Calculated properties

formula, space group, system, functional, volume [Å³ per atom], measured
VMoNbS6, Cm, -2% biaxial strain in the (001) plane, HSE06+D3(BJ), 16.1, -
BaInGa2Ge, Imm2, -, SevenNet-l3i5 (machine-learned potential), 25.3, -
GaAl2P3, I-4m2, +1% biaxial strain in the (001) plane, PET-MAD-S 1.6+D3(BJ) (machine-learned potential), 20.3, -
ErAuCu4, F-43m, +1.2% biaxial strain in the (001) plane, CHGNet 0.3.0 (machine-learned potential), 15.0, -
Y4AsP2Se, P2/m, -0.75% biaxial strain in the (001) plane, HSE, 23.1, -
potassium tantalate, R-3, -, TM, 15.2, "KTaO3 (Pm-3m): volume 12.69 Å³/atom (298 K, diffraction)"
Ru2PtCuAl4, C222, -, MACE-MPA-0 (machine-learned potential), 14.0, -
ordered Hf0.5Zr1.5CN, Pmmm, -, r²SCAN, 12.4, -
CsBaF3, R3c, -, GGA-PBEsol, 24.3, -
pyrochlore lutetium titanate, Fd-3m, +0.5% biaxial strain in the (001) plane, r²SCAN, 11.4, -
Ba2SrIn2O6, C2/m, -, SevenNet-0 (machine-learned potential), 20.0, -
B2PAs, P-4m2, at 12 GPa, AM05, 11.7, -
Cs2KOI, P4/mmm, -, HSE, 37.7, -
NiAs-type magnesium telluride, -, +1% biaxial strain in the (0001) plane, r²SCAN, 26.7, unstrained MgTe (P63mc): volume 32.42 Å³/atom (diffraction)
Sr2CdSe3, Immm, -, HSE, 28.2, -
CrTiSi3C5, P3m1, -, DFT-LDA, 10.8, -
Co2Si, Fm-3m, -, GGA-PBEsol, 11.8, Co2Si (Pnma): volume 10.89 Å³/atom (diffraction)
anatase HfO2, I41/amd, -, r²SCAN0, 13.6, HfO2 (P21/c): volume 11.53 Å³/atom (diffraction)
BaLaPd2Sb2, P-3m1, -, PET-MAD-S 1.6 (machine-learned potential), 27.5, -
Sn2CGe, P3m1, -, HSE, 21.8, -
TlHF2, R-3m, +0.5% uniaxial strain along [0001], r²SCAN, 19.4, -
In4SSe, C2/m, +2% biaxial strain in the (001) plane, SCAN+rVV10, 26.5, -
CuInSe2, P-4m2, -, DFT-LDA, 23.3, CuInSe2 (I-42d): volume 24.24 Å³/atom (diffraction)
CsRbLi2ZrSe4, P2, -, GGA-PBEsol, 30.0, -
AlRhH6, R-3m, -, r²SCAN, 6.7, -
RbLi2Bi, Pmmn, -, SevenNet-0 (machine-learned potential), 30.9, -
L12 Cu3Al, -, -, LDA+SOC, 11.6, -
Hf2Nb2C3N, Pmmm, -, GGA-PBEsol, 11.5, -
LaYGa2, Amm2, -, optPBE-vdW, 26.4, -
ScZrN, P-6m2, -, r²SCAN-L, 15.9, -
LaPdMnGe2, F222, -, MACE-MPA-0 (machine-learned potential), 19.7, -
LiNbO3-type magnesium metasilicate, -, -, DFT-LDA, 8.2, MgSiO3 (Pbca): volume 10.39 Å³/atom (diffraction)